{"formula": "Ga3N2Sb", "sg": "#156", "xc": "GGA-PBEsol", "remark": "doubtful", "D(E) averaged from about 0.2 eV below to about 0.2 eV above EF [states/eV per atom]": 0.207}
{"formula": "ordered Ba0.5Ca0.5ZrO3", "sg": "#123", "xc": "SevenNet-l3i5 (machine-learned potential)", "E_form [eV atom⁻¹]": -3.15}
{"formula": "ordered Ga1.5Al0.5O3", "sg": "#8", "case": "ε_[001] = +3%, uniaxial", "xc": "GGA-PBEsol", "electron effective mass [m_0]": 0.27}
{"formula": "AuFeOS", "sg": "#160", "case": "+2.4% biaxial strain in (0001), no Poisson relaxation", "xc": "rev-vdW-DF2", "maximum atom-resolved spin moment [μB]": 1.736, "energy relative to the unstrained structure [meV atom⁻¹]": 11.63, "⟨σ∥⟩ (tension positive) [GPa]": 5.177}
{"formula": "PbGe3", "sg": "P3m1", "xc": "PET-OMat-S (machine-learned potential)", "remark": "without LO-TO splitting", "highest phonon wavenumber at q = 0 (without LO–TO splitting) [cm^-1]": 246}
{"formula": "Sr2CaF6", "sg": "Immm", "xc": "PBE+D4", "electron effective mass [m_0]": 0.53}
{"formula": "high-temperature clinoenstatite (MgSiO3)", "sg": "#15", "xc": "GGA-PBE", "energy relative to the Pbcn phase [meV atom⁻¹]": 0.710}
{"formula": "NbAl5", "sg": "P6322", "case": "+1.6% uniaxial strain along [0001]", "xc": "AM05", "energy relative to the unstrained structure [meV atom⁻¹]": 1.675, "axial stress under uniaxial loading (tensile positive) [GPa]": 2.506}
{"formula": "AgAl", "sg": "#187", "case": "ε_[0001] = +2.4%, uniaxial", "experimental value": "unstrained AgAl (R-3m): volume = 17.18 Å³/atom (diffraction)", "xc": "GGA-PBE", "mean atomic volume [Å^3/atom]": 17.1}
{"formula": "ordered Cs0.5Li0.5Au", "sg": "#123", "case": "under an applied pressure of 2 GPa", "xc": "GGA-PBE", "mean atomic volume [Å^3/atom]": 24.7}
{"formula": "beta-tin-type InSb", "sg": "#119", "case": "(001) plane strained biaxially by +1.6%", "xc": "PBE+D3(BJ)", "remark": "doubtful", "energy relative to the unstrained structure [meV atom⁻¹]": 5.639}
{"formula": "In5Al2Sb7", "sg": "#160", "xc": "MACE-MPA-0 (machine-learned potential)", "E_form [eV atom⁻¹]": -0.12}
{"formula": "GdRu2Ge2", "sg": "#139", "experimental value": "a = 4.231, c = 9.895 Å (CeAl2Ga2 type)", "xc": "GGA-PBEsol", "density [g cm⁻³]": 9.591, "average nearest-neighbor distance [Å]": 2.581, "unit cell dimension a [Å]": 4.212, "length of lattice vector c [Å]": 9.850, "average of the 4 shortest interatomic distances from the Ru site [Å]": 2.416}
{"formula": "ordered TaS0.5Se1.5", "sg": "#160", "case": "(0001) plane strained biaxially by -3%", "xc": "PBE+D3(BJ)", "strain perpendicular to the (0001) plane [%]": 1.029}
{"formula": "MnFe2Pt4Ni5", "sg": "#47", "case": "ε_[100] = +2%, uniaxial", "xc": "GGA-PBEsol", "D(E) averaged from about 0.4 eV below to about 0.4 eV above EF [states/eV per atom]": 0.882, "spin polarisation near the Fermi level [%]": -32.27, "maximum atom-resolved spin moment [μB]": 3.417, "energy relative to the unstrained structure [meV atom⁻¹]": 2.928, "axial stress under uniaxial loading (tensile positive) [GPa]": 3.779}
{"formula": "HfTi2MoN4", "sg": "#156", "xc": "PET-MAD-S 1.6 (machine-learned potential)", "mean atomic volume [Å^3/atom]": 10.1}